Simulation summary

* SrGaSnH (No. 156), in the SrGaGeH lattice: HSE06@PBE calculated band gap 0.54 eV
* 1T-TiSe<sub>2</sub> (No. 164), (0001) biaxial strain, ε = +0.5%: vdW-DF-cx calculated band gap 0.00 eV; vs experimental value: unstrained TiSe2 (1T, normal state (1x1x1), P-3m1): band gap = 0.08 eV (300 K, ARPES)
* corundum-type Mg4Ta2O9 (P-3c1), +1.5% biaxial strain in the (11-20) plane: HSE06@PBE calculated band gap 6.18 eV
* B1 PbS: GW (G₀W₀@PBE) calculated band gap 0.59 eV; vs experimental value: band gap = 0.4 eV (298 K)
* trigonal Te (No. 152), (10-10) biaxial strain, ε = -0.5%: HSE06 calculated band gap 0.36 eV; vs experimental value: unstrained Te (P3221): band gap = 0.33 eV
* CdSrO2 (No. 123), lattice parameters set to CaCdO2 values: HSEsol+SOC calculated band gap 1.64 eV
* Sr<sub>2</sub>OsGaO<sub>6</sub> (No. 225): HSEsol (remark: not the ground state) calculated band gap 1.84 eV
* TaNb5P6 (Pmm2): PBEsol calculated band gap 0.00 eV
* rock salt ZnO (No. 225): GW (G₀W₀@PBE) calculated band gap 2.19 eV; vs experimental value: ZnO (P63mc): band gap = 3.2 eV (300 K)
* Al<sub>2</sub>Cu (No. 139), under an applied pressure of 3 GPa: PBE calculated band gap 0.00 eV; vs experimental value: Al2Cu (Al2Cu type, I4/mcm) at ambient pressure: band gap = 0 eV (a metal, no gap)
* Hf<sub>3</sub>SnO<sub>8</sub> (No. 25): PBE calculated band gap 2.64 eV
* Hg2SeTe (P3m1), on the lattice of Cd2SeTe: LDA calculated band gap 0.00 eV
* InGa3N4 (P3m1): HSE03 calculated band gap 1.18 eV; vs experimental value: In0.25Ga0.75N (alloy, wurtzite, P63mc): band gap = 2.71 eV (film, spectroscopic ellipsometry)
* ScGaO<sub>3</sub> (No. 194): RPBE calculated band gap 3.00 eV
* Cd<sub>5</sub>MgS<sub>2</sub>Se<sub>4</sub> (No. 156): r2SCAN+D3(BJ) calculated band gap 1.35 eV
* Pd<sub>2</sub>Au (No. 71): PBEsol+SOC calculated band gap 0.00 eV
* hexagonal ZnTiO<sub>3</sub>: rev-vdW-DF2 calculated band gap 3.05 eV; vs experimental value: band gap = 3.06 eV
* VO<sub>2</sub> (No. 225): HSE06 calculated band gap 0.00 eV; vs experimental value: VO2 (monoclinic, P21/c): band gap = 0.7 eV (low-temperature semiconducting phase)
* K2BrI (P4/mmm): HSE06@PBE calculated band gap 3.99 eV
* ordered KSn<sub>0.5</sub>Ge<sub>0.5</sub>Cl<sub>3</sub> (No. 6): HSE06@PBE calculated band gap 3.87 eV
* rock salt CsCl: r2SCAN calculated band gap 5.47 eV; vs experimental value: CsCl (Pm-3m): band gap = 8.3 eV
* ordered Sc<sub>0.5</sub>Ga<sub>0.5</sub>N (No. 156): HSEsol calculated band gap 3.43 eV
* Ba<sub>4</sub>PbTi<sub>5</sub>O<sub>15</sub> (No. 123), (001) biaxial strain, ε = +0.75%: PBEsol calculated band gap 1.67 eV
* VNbO4 (P21): PBEsol+U calculated band gap 0.57 eV
* In<sub>5</sub>AlP<sub>4</sub>As<sub>2</sub> (No. 8), in the Ga<sub>5</sub>AlP<sub>4</sub>As<sub>2</sub> lattice: PBEsol calculated band gap 0.97 eV
* InBP2 (P-4m2), +3% biaxial strain in the (001) plane: HSE06 calculated band gap 1.15 eV
* BaPbSn2O6 (Amm2): PBE0 calculated band gap 2.87 eV
* InGa<sub>3</sub>Al<sub>2</sub>N<sub>6</sub> (No. 8), (001) biaxial strain, ε = +1%: HSE06@PBE calculated band gap 2.82 eV
* Hf<sub>4</sub>PtS<sub>2</sub>Se<sub>8</sub> (No. 156): HSE03 calculated band gap 0.72 eV
* SnMoSe3Te (P3m1): r2SCAN+rVV10 calculated band gap 0.00 eV
* Ru<sub>4</sub>CoNiAl<sub>6</sub> (No. 65), (001) biaxial strain, ε = -1%: PBEsol calculated band gap 0.00 eV
* TaPbS<sub>2</sub> (No. 194): PBE+SOC calculated band gap 0.00 eV; vs experimental value: band gap = 0 eV (a metal, no gap)